B2 ZrRu in Pm3̄m, cubic | r²SCAN (remark: without LO-TO splitting) | highest phonon wavenumber at q = 0 (without LO–TO splitting): 187 cm^-1
CsLaS₂ in R3̄m, rhombohedral, biaxially strained by +1% in the (0001) plane | PET-OMAD-S (machine-learned potential) (remark: without LO-TO splitting) | highest phonon wavenumber at q = 0 (without LO–TO splitting): 206 cm^-1
Ti₄Co₇Ge₃Si₃ in R3m, rhombohedral | PET-OMat-S (machine-learned potential) (remark: without LO-TO splitting) | highest phonon wavenumber at q = 0 (without LO–TO splitting): 414 cm^-1
SnO2 in P42/nmc | GGA-PBEsol (remark: without LO-TO splitting) | highest phonon wavenumber at q = 0 (without LO–TO splitting): 708 cm^-1 [expt.: SnO2 (rutile, P42/mnm): highest zone-centre phonon = 779.5 cm⁻¹ (powder, 80 K, Raman spectroscopy)]
zinc-blende GaAs in F4̄3m, cubic | GGA-PBE (remark: without LO-TO splitting) | highest phonon wavenumber at q = 0 (without LO–TO splitting): 252 cm^-1 [expt.: highest zone-centre phonon = 269 cm⁻¹ (far-infrared ellipsometry)]
chalcopyrite CuGaSe2 in I-42d | WC (remark: without LO-TO splitting) | highest phonon wavenumber at q = 0 (without LO–TO splitting): 244 cm^-1 [expt.: highest zone-centre phonon = 257 cm⁻¹ (polarised infrared reflectivity)]
Ga2Al3Sb4As in R3m | MACE-MPA-0 (machine-learned potential) (remark: without LO-TO splitting) | highest phonon wavenumber at q = 0 (without LO–TO splitting): 323 cm^-1
CuAu-ordered GaP₀.₅As₀.₅ in P4̄m2, tetragonal | PBE+SOC (remark: without LO-TO splitting) | highest phonon wavenumber at q = 0 (without LO–TO splitting): 336 cm^-1
CsMgBr₃ in P6₃/mmc, hexagonal, constrained to the CsCdBr₃ lattice | GGA-PBE (remark: without LO-TO splitting) | highest phonon wavenumber at q = 0 (without LO–TO splitting): 285 cm^-1
WAl in Cmmm, orthorhombic | PET-OMAD-S (machine-learned potential) (remark: without LO-TO splitting) | highest phonon wavenumber at q = 0 (without LO–TO splitting): 353 cm^-1
SnPb₃TeSe₃ in Cm, monoclinic | MACE-MPA-0 (machine-learned potential) (remark: without LO-TO splitting) | highest phonon wavenumber at q = 0 (without LO–TO splitting): 116 cm^-1
ordered GaP₀.₇₅Sb₀.₂₅ in Amm2, orthorhombic | GGA-PBE (remark: without LO-TO splitting) | highest phonon wavenumber at q = 0 (without LO–TO splitting): 359 cm^-1